Compound & Space group & System & Theory & Remark & Result & experiment \\
\hline
wolframite indium orthoniobate & - & platinum dopant on an indium site, 1 in 8 & LDA & - & total spin moment m$_{s}$ of the cell 0.999 μ_B; maximum spin magnetic moment on a single atom 0.506 μ_B & - \\
D03-ordered triiron aluminide & - & rhenium dopant on an iron site (next to 8 Fe), 1 in 24 & PBEsol+DMFT & - & maximum long-time d-shell magnetic moment in the paramagnetic phase 2.321 μ_B; max. d-shell μ$_{inst}$ 2.614 μ_B & - \\
ScRh4Ga3 & R-3m & (10-10) surface, 3.7 Å film & HSE06 & - & calculated VBM–CBM gap 0.00 eV & - \\
CsBeF3 & P212121 & (001) surface, 12.9 Å film & PBEsol & - & ionization potential 7.16 eV & - \\
H4CdCN2OCl2 & P-1 & Te substituting for Cl (2-fold site), 1 in 8 & MACE-MPA-0 (machine-learned potential) & doubtful: it includes the strain energy of another functional's geometry & energy of substitution 2.39 eV & - \\
(0001) Co$_{2}$Fe$_{7}$ surface & P-3m1 & 14.6 Å film & PBEsol+DMFT & - & maximum long-time d-shell magnetic moment in the paramagnetic phase 2.676 μ_B; max. d-shell μ$_{inst}$ 2.838 μ_B & - \\
(10-10) Bi$_{2}$GaZr$_{6}$ surface & P-62m & 6.6 Å film & optPBE-vdW & - & density of states within about 0.2 eV of the Fermi energy 1.304 states/eV per atom & - \\
Y$_{2}$Ge$_{3}$ & Immm & neutral vacant germanium site (9-fold site), 25-atom cell & HSE06 & - & density of states within about 0.4 eV of the Fermi energy 0.296 states/eV per atom & - \\
Ga$_{3}$PdPt$_{2}$Mg$_{3}$ & P-62m & - & optPBE-vdW & doubtful: it includes the strain energy of another functional's geometry & formation energy from the elements -0.66 eV atom⁻¹ & - \\
Au$_{2}$In$_{3}$Sb$_{5}$ & C2/m & - & r²SCAN & - & average distance from Sb to its 6 nearest neighbors 2.975 angstrom & - \\
FeGaGe & Fddd & Al substituting for Ge, 1 in 12 & PBEsol & - & lattice constant a 4.747 angstrom; lattice constant b 8.522 angstrom; c lattice constant 16.34 angstrom; doped-site bond distance d$_{avg}$, averaged over the 15 nearest neighbours 2.863 angstrom; change in average atomic volume -0.017 % & - \\
Sn$_{3}$VSSe$_{7}$ & Pm & - & rVV10 & - & mean atomic volume 25.7 Å^3/atom & - \\
Zn$_{2}$Cd$_{3}$Mg$_{3}$S$_{8}$ & P-4 & silver dopant on a magnesium site (site 1 of 2), 1 in 6 & MS1 & doubtful: it includes the strain energy of another functional's geometry & energy of substitution 3.96 eV & - \\
VMo$_{2}$WTe$_{8}$ & Pmm2 & neutral vanadium on the tellurium site (site 2 of 4), 24-atom cell & PBEsol+DMFT & - & maximum long-time d-shell magnetic moment in the paramagnetic phase 1.064 μ_B; max. d-shell μ$_{inst}$ 2.073 μ_B & - \\
(1 1 0) IrYCa surface & F-43m & 11.9 Å film & r²SCAN & - & specific surface energy 0.97 J/m^2 & - \\
TiSn$_{2}$O$_{4}$ & P4$_{2}$/mbc & - & DD-RSH-CAM & - & calculated max. energy gap near E$_{F}$ 2.408 eV; calculated E$_{gap}$ (HOMO-LUMO) 2.408 eV & optical gap = 1.5 eV (roughly, the onset of the photovoltage, at an unstated temperature, by surface photovoltage spectroscopy, on a powder) \\
ε-dititanium nitride & - & niobium dopant on a titanium site, 1 in 16 & r²SCAN+SOC & - & energy of substitution 0.69 eV & - \\
(1 1 0) Pd$_{3}$Mo$_{2}$ surface & I4/mmm & 7.7 Å film & PBEsol & - & workfunction 4.71 eV & - \\
CoNi2Cu2Al5 & P4mm & - & PBEsol & - & density of states within about 0.4 eV of the Fermi energy 0.362 states/eV per atom; electron spin polarization in an energy window around E$_{F}$ 1.23 %; maximum spin magnetic moment on a single atom 0.441 μ_B & - \\
MnNi3S4 & P-43m & Sb substituting for Mn, 1 in 4 & HSE06 & - & density of states within about 0.4 eV of the Fermi energy 0.550 states/eV per atom & - \\
(1 0 0) PbCs$_{2}$Cl$_{2}$At$_{2}$ surface & I4/mmm & 8.5 Å film & LDA & - & electron affinity 3.24 eV & - \\
(1 0 0) In$_{5}$P$_{2}$AsSb$_{2}$ surface & Imm2 & 6.5 Å film & HISS & - & calculated minimum vertical band gap 1.311 eV & - \\
Y6ScGaN8 & P2/m & neutral N interstitial, 32-atom cell, from the pure elements & HSE06 & doubtful: it includes the strain energy of another functional's geometry & energy of formation 2.10 eV & - \\
(1 0 0) GaPtS surface & P2$_{1}$ & 11.0 Å film & rev-vdW-DF2 & doubtful: the gap is so narrow that the bands may be crossed or inverted & calculated minimum vertical band gap 0.388 eV & - \\
(0 1 0) Rh$_{2}$SrB$_{2}$ surface & Fddd & 7.0 Å film & PBEsol & - & workfunction 3.90 eV & - \\
AuIrHf$_{4}$Si$_{4}$ & P4/m & - & MACE-MPA-0 (machine-learned potential) & - & shear sound speed (polycrystalline) 2.568 km/s; elastic-constant Debye temperature T$_{D}$ 334.8 K & - \\
Cs3K3Te2SSe3 & R3 & - & TASK & - & electron effective mass 0.58 m₀ & - \\
Ni$_{3}$Mg$_{2}$Si Laves phase & - & neutral vacant magnesium site, 24-atom cell, from the pure elements & rev-vdW-DF2 & doubtful: it includes the strain energy of another functional's geometry & energy of formation 2.00 eV & - \\
Zn$_{3}$Ni$_{2}$IrZr$_{3}$ & P-62m & - & PBEsol & without LO-TO splitting & top zone-centre optical mode 248 cm-1 & - \\
Al$_{2}$Ga$_{3}$In$_{2}$Sb$_{7}$ & Imm2 & neutral indium on the aluminum site (site 2 of 2), 28-atom cell & HSE06 & - & calculated max. energy gap near E$_{F}$ 0.806 eV; calculated E$_{gap}$ (HOMO-LUMO) 0.806 eV & - \\
(1 0 0) FeHf$_{4}$ surface & I4/m & 3.8 Å film & HSE06 & - & density of states within about 0.2 eV of the Fermi energy 0.651 states/eV per atom; electron spin polarization in an energy window around E$_{F}$ -2.22 %; maximum spin magnetic moment on a single atom 3.137 μ_B & - \\
Co2Pt2Ni3 & R-3m & (11-20) surface, 6.5 Å film & PBEsol & - & magnetization M 0.96 Bohr magnetons per atom & - \\